| formula | space group | measured | method | remark | volume [Å³ per atom] |
|---|---|---|---|---|---|
| CsCd4P2Bi | C2/m | - | PET-OMAD-S (machine-learned potential) | - | 28.1 |
| Mo2Mn2VCo | C2/m | - | r2SCAN meta-GGA | - | 12.5 |
| In3SbTe6 | Pm | - | rev-vdW-DF2 | - | 31.4 |
| Na2H2Cl3F | Pm | - | PET-MAD-S 1.6+D3(BJ) (machine-learned potential) | - | 18.2 |
| dittmarite-type KH2MnPO5 | - | - | DFT (PBEsol) | not the ground state | 11.3 |
| ordered Cd0.75Zn0.25S | R3m | - | r2SCAN meta-GGA | - | 23.9 |
| orthorhombic perovskite YbVO3 | - | volume = 10.99 Å³/atom (diffraction) | DFT (PBEsol) | - | 10.6 |
| V5W2Cr | I4/mmm | - | DFT (PBEsol) | - | 13.3 |
| Ti3CoIr2Rh3Al3 | Imm2 | - | DFT (PBEsol) | - | 13.6 |
| ordered Sb2S0.5Te2.5 | Cm | - | rVV10 | - | 32.8 |
| scheelite-type BaMoO4 | I41/a | volume = 16.67 Å³/atom (298 K, diffraction) | r2SCAN meta-GGA | - | 16.8 |
| β-NaGaO2 | - | volume = 13.12 Å³/atom (diffraction) | r2SCAN meta-GGA | - | 13.1 |
| Mo5Ag | P2/m | - | MACE-MPA-0 (machine-learned potential) | - | 16.0 |
| Ag2ZnSi2 | C2/m | - | DFT (PBEsol) | - | 17.4 |
| Ca2SnSiO6 | C2/m | - | B3LYP | - | 11.0 |
| BaIrP | Cmce | - | PET-OMat-S (machine-learned potential) | - | 25.3 |
| LuScCF2 | C2/m | - | BEEF-vdW | - | 14.2 |
| fluorite-type RaF2 | - | volume = 21.52 Å³/atom (diffraction) | r2SCAN+D4+SOC | - | 21.6 |
| V2IrRh5 | Amm2 | - | MS-B86bl | - | 13.4 |
| Hg2Mo2Ni3Ir | I4mm | - | r2SCAN meta-GGA | - | 14.6 |
| ordered HgS0.75Te0.25 | Pm | - | Stillinger-Weber (force field) | - | 27.0 |
| RbLiSnCl6 | P312 | - | DFT (PBEsol) | - | 29.5 |
| HfPd2Au | P4/mmm | - | r2SCAN meta-GGA | - | 17.0 |
| CsGaO2 | C2/m | - | rMS-RPBEl | - | 15.2 |
| VMoNi12InGa | I4mm | - | r2SCAN meta-GGA | - | 11.5 |
| Fe4CoPt2Ni | P4mm | - | r2SCAN meta-GGA | - | 12.7 |
| MgBe2N2 | P-3m1 | volume = 7.70 Å³/atom (diffraction) | DFT (PBEsol) | - | 7.6 |
| NbIrCuAl | F-43m | - | DFT (PBEsol) | - | 14.4 |
| Hf4Co2Ni2SiGe7 | Cm | - | r2SCAN meta-GGA | - | 15.2 |
| YBiSb4O8BrCl | I4mm | - | SevenNet-0 (machine-learned potential) | - | 16.8 |
| La3Pt2AuIn3 | P-62m | - | r2SCAN meta-GGA | - | 24.4 |
| Sr3Tl6AsP5 | Cm | - | r2SCAN meta-GGA | - | 28.3 |